Simulation summary

[DFT (PBEsol)] ordered Cd₀.₂Hg₀.₈Te in No. 82: average volume per atom = 34.5 Å³ per atom
[DFT (PBEsol)] Mg₃O₈Si₂Sn in No. 12, ε_biax = -1% in the (100) plane: hole effective mass (harmonic mean over directions) = 2.345 mₑ, total energy per atom referenced to zero strain = 1.502 meV per atom, direction-averaged in-plane stress σip (positive for tension) = -1.853 GPa
[DFT-LDA] Pb2NbIrO6 in Fm-3m: compression modulus = 220 GPa
[rev-vdW-DF2] lead arsenide PbAs in No. 12: E_form = 0.07 eV per atom
[DFT (PBEsol)] intermetallic Hf₃Rh in No. 63: average volume per atom = 19.3 Å³ per atom
[HSE06 hybrid DFT] intermetallic NbCoCu₄ in No. 216: average volume per atom = 12.4 Å³ per atom
[HSE06 hybrid DFT] BaMg2Si2O7 in C2/c, +4.5% biaxial strain in the (001) plane, other dimensions held: computed smallest direct gap = 5.913 eV, total energy per atom referenced to zero strain = 10.77 meV per atom, direction-averaged in-plane stress σip (positive for tension) = 3.547 GPa
[DFT (PBEsol)] CLaPRu₂ in No. 63: volumetric mass density = 8.374 g cm⁻³, ⟨dNN⟩ = 2.154 Å, unit-cell parameter a = 3.923 Å, unit cell dimension b = 10.91 Å, cell parameter along the c axis = 7.115 Å, average nearest-neighbor distance at the 4-coordinate La site = 2.701 Å
[PBEsol+SOC] intermetallic Y₆Co₄AgAu in No. 139: total magnetic moment per atom = 0.12 μB/atom
[PET-OMat-S+D3(BJ) (machine-learned potential)] CS14 in R-3m, at 6 GPa: average volume per atom = 19.6 Å³ per atom; vs measured: CS14 (R-3m) at ambient pressure: volume 25.30 Å³/atom (diffraction)
[rVV10] LiH4PCO3 in P21/c, -1.2% uniaxial strain along [010]: total energy per atom referenced to zero strain = 0.173 meV per atom, uniaxial stress σ (positive in tension) = -0.437 GPa
[DFT (PBEsol)] Ni₉SbSn₂ in No. 123: average volume per atom = 12.4 Å³ per atom
[DFT (PBEsol)] silver aluminum selenide AgAlSe₂ in No. 140: volumetric mass density = 5.915 g cm⁻³, ⟨dNN⟩ = 2.579 Å, unit-cell parameter a = 7.307 Å, cell parameter along the c axis = 6.157 Å, average nearest-neighbor distance at the 10-coordinate Ag site = 3.091 Å; vs measured: AgAlSe2 (chalcopyrite, I-42d): density 5.07 g/cm³ (X-ray)
[rSCAN] intermetallic Hf₂TiRu in No. 123: E_form = -0.38 eV per atom
[EAM (force field)] intermetallic Co₅Pt₄Ni in No. 156: elastic stiffness coefficient c44 = 59.59 GPa, Poisson's ratio (Voigt–Reuss–Hill average) = 0.371, speed of sound (longitudinal, polycrystalline) = 4.393 km s⁻¹, transverse sound velocity vt of the polycrystalline aggregate = 1.988 km s⁻¹, θD from elastic constants = 287.1 K
[DFT (PBEsol)] Pb2CrWO6 in Fm-3m: near-Fermi-level density of states (DOS, window half-width ≈ 0.2 eV) = 0.201 states/eV per atom, spin polarization near the Fermi level = -93.52 %, maximum spin magnetic moment on a single atom = 2.300 μ_B
[PBEsol+DMFT] Heusler Co₂GeMn, ε_biax = +3% in the (001) plane: largest persistent d-electron local moment in the paramagnet = 3.382 μ_B, maximum short-time (τ = 0) d-shell moment = 3.566 μ_B
[r2SCAN meta-GGA] strontium magnesium phosphide Sr₃Mg₂P₄ in No. 12, +2% biaxial strain parallel to (100), zero out-of-plane strain: ⟨dNN⟩ = 2.689 Å, shortest bond length from Sr to its first coordination sphere = 3.073 Å, longest Sr bond length in the first coordination shell = 3.691 Å
[rev-vdW-DF2] hafnium tantalum tin sulfide HfTaSnS₆ in No. 156: average volume per atom = 21.3 Å³ per atom
[r2SCAN meta-GGA] K5PtCuO2 in P4/mmm: elastic stiffness coefficient c44 = 8.49 GPa, Poisson's ratio (Voigt–Reuss–Hill average) = 0.270, speed of sound (longitudinal, polycrystalline) = 3.637 km s⁻¹, transverse sound velocity vt of the polycrystalline aggregate = 2.042 km s⁻¹, θD from elastic constants = 220.9 K
[HSE06 hybrid DFT] gadolinium cobalt germanide GdCo₂Ge₂ in No. 139 (remark: not the ground state; doubtful: the cells may be in different spin or electronic states, so their differences needn't come from the stated change): average volume per atom = 16.3 Å³ per atom
[HSE06+D3] C16H4F6P2Se2 in P-1, at 6 GPa: computed smallest direct gap = 1.764 eV
[DFT (PBEsol)] nickel telluride Ni₃Te₂ in No. 63: average volume per atom = 15.9 Å³ per atom; vs measured: Ni3Te2 (P21/m): volume 17.41 Å³/atom (diffraction)
[r2SCAN meta-GGA] chromium nitride CrN in No. 194: near-Fermi-level density of states (DOS, window half-width ≈ 0.2 eV) = 0.675 states/eV per atom